Compound  Space group  Case  measured  Theory  Remark  Result
Ni<sub>3</sub>CuO<sub>4</sub>  Pm-3m, #221  -  -  DFT (r2SCAN)  -  magnetization M 0.00 μ_B/atom
Na<sub>2</sub>O<sub>2</sub>  Immm, #71  -  Na2O2 (hexagonal, P-62m): density 2.6 g/cm³  r2SCAN+rVV10  -  volumetric mass density 2.54 g/cc; formation energy with respect to competing phases 14 meV/atom; cohesive energy E<sub>c</sub> 3.21 eV atom⁻¹
Fe<sub>3</sub>CuO<sub>6</sub>  Pc, #7  -  -  r2SCANh  -  r2SCANh band gap 1.55 eV; minimum direct gap minus fundamental gap from r2SCANh 0.03 eV
L10 CuAu  P4/mmm  -  formation enthalpy -18 kJ/mol (at 320 K, by liquid tin solution calorimetry)  DFT-PBE  -  heat of formation -0.05 eV atom⁻¹
CsGeSi<sub>4</sub>B  Ama2, #40  -  -  DFT (r2SCAN)  -  G 58 GPa; Young's modulus E 138 GPa
MoFe<sub>4</sub>Li<sub>3</sub>O<sub>8</sub>  C2/m, #12  -  -  r2SCAN+U  the magnetic order is undecided  magnetization M 0.06 μ_B/atom
Y<sub>2</sub>Li<sub>3</sub>As<sub>2</sub>P  R-3m, #166  -  -  r2SCAN+rVV10  -  volumetric mass density 4.24 g/cc; formation energy with respect to competing phases 9 meV/atom; cohesive energy E<sub>c</sub> 4.24 eV atom⁻¹
Li12O5(O2)  Pmmm  -  -  hybrid DFT (HSE06)  -  computed E<sub>g</sub> (direct) 5.70 eV
OsSeS  Pca2<sub>1</sub>, #29  -  -  DFT (r2SCAN)  -  V/N 16.4 Å3/atom
SrGeRuO<sub>5</sub>  C2/c, #15  bands: r2scan, kelvin: 600  -  r2SCAN+DMFT on the frontier bands at 600 K, paramagnetic  -  single-axis long-lived local moment of the paramagnetic phase with the frontier bands treated in DMFT 1.9 Bohr magnetons
Cu2Si2S5  C2  -  -  HSEsol  -  magnetization M 0.00 μ_B/atom
Al<sub>3</sub>Fe<sub>4</sub>W  I4/mmm, #139  -  -  DFT (r2SCAN)  -  V/N 11.9 Å3/atom
Pb<sub>2</sub>Cs<sub>2</sub>O<sub>3</sub>  I2<sub>1</sub>3, #199  -  -  r2SCAN+rVV10  -  heat of formation -1.43 eV atom⁻¹
ReMoWC<sub>3</sub>  R3, #146  -  -  DFT-PBE  -  G 279 GPa; Young's modulus E 674 GPa
Ruddlesden-Popper Sr3Mo2O7  I4/mmm  -  -  DFT-PBE  -  heat of formation -2.44 eV atom⁻¹
Ca<sub>2</sub>H<sub>3</sub>Br  P-3m1, #164  -  -  r2SCANh  -  computed E<sub>g</sub> (direct) 3.08 eV; volumetric mass density 3.01 g/cc; formation energy with respect to competing phases 15 meV/atom
polar OsLiO<sub>3</sub>  -  share: 5  -  HSE06 with 5% exact exchange  -  HSE06 gap at a Fock exchange fraction of 5% 0.28 eV
AlMgSiN<sub>3</sub>  Cc, #9  -  -  DFT (r2SCAN)  -  volumetric mass density 3.19 g/cc; formation energy with respect to competing phases 0 meV/atom; cohesive energy E<sub>c</sub> 5.51 eV atom⁻¹
NH<sub>4</sub>NiF<sub>3</sub>  I4/mcm, #140  -  -  DFT (r2SCAN)  -  heat of formation -1.39 eV atom⁻¹
Al<sub>2</sub>Zr<sub>6</sub>O  Fm-3m, #225  -  -  DFT (r2SCAN)  -  volumetric mass density 5.92 g/cc; cohesive energy E<sub>c</sub> 5.78 eV atom⁻¹; density of states at the Fermi energy 0.16 per eV per atom
Fe2NiB  Pnma  -  -  DFT (r2SCAN)  -  largest local moment 2.51 Bohr magnetons; J<sub>s</sub> 1.55 T; Fermi-level spin polarization magnitude 36 %; energy of the lowest non-ferromagnetic order relative to the ferromagnetic state 110 meV per magnetic atom
Ho2Cu3AuSi4  P-4m2  -  -  DFT (r2SCAN)  4f moments left out  magnetization M 0.00 μ_B/atom
type-a CuKF<sub>3</sub>  -  -  -  DFT (r2SCAN)  -  volumetric mass density 4.00 g/cc; formation energy with respect to competing phases -32 meV/atom; cohesive energy E<sub>c</sub> 3.87 eV atom⁻¹
ReV<sub>3</sub>In<sub>4</sub>O<sub>14</sub>  R-3m, #166  -  -  r2SCAN+U  -  largest local moment 1.36 Bohr magnetons; J<sub>s</sub> 0.00 T; energy of the lowest non-ferromagnetic order relative to the ferromagnetic state -1.3 meV per magnetic atom
TaLaO<sub>4</sub>  Cmc2<sub>1</sub>, #36  -  -  DFT-PBE  -  magnetization M 0.00 μ_B/atom
Heusler InAu<sub>2</sub>Nd  -  -  -  r2SCAN+rVV10  -  volumetric mass density 12.36 g/cc; formation energy with respect to competing phases -38 meV/atom; density of states at the Fermi energy 0.37 per eV per atom
Ta<sub>2</sub>ZrUN<sub>4</sub>  P-3m1, #164  -  -  DFT (r2SCAN)  -  V/N 11.8 Å3/atom
PdNaF<sub>6</sub>  R-3, #148  -  -  DFT (r2SCAN)  -  F<sub>2</sub> release energy 0.28 eV per molecule; first-stage gravimetric F<sub>2</sub> release capacity 7.8 %
Sn<sub>6</sub>Ir<sub>7</sub>Dy<sub>4</sub>  Im-3m, #229  -  -  DFT (r2SCAN)  4f levels left out  computed bandgap 0.00 eV
Na2LiSb  F-43m  -  -  hybrid DFT (HSE06)  -  computed E<sub>g</sub> (direct) 1.63 eV; volumetric mass density 3.16 g/cc; formation energy with respect to competing phases 41 meV/atom
La2BrCl2  C2/m  -  -  r2SCAN+rVV10  -  volumetric mass density 4.54 g/cc; formation energy with respect to competing phases 49 meV/atom; cohesive energy E<sub>c</sub> 4.64 eV atom⁻¹
Sr<sub>4</sub>GeO<sub>6</sub>  R-3c, #167  -  -  hybrid DFT (HSE06)  -  magnetization M 0.00 μ_B/atom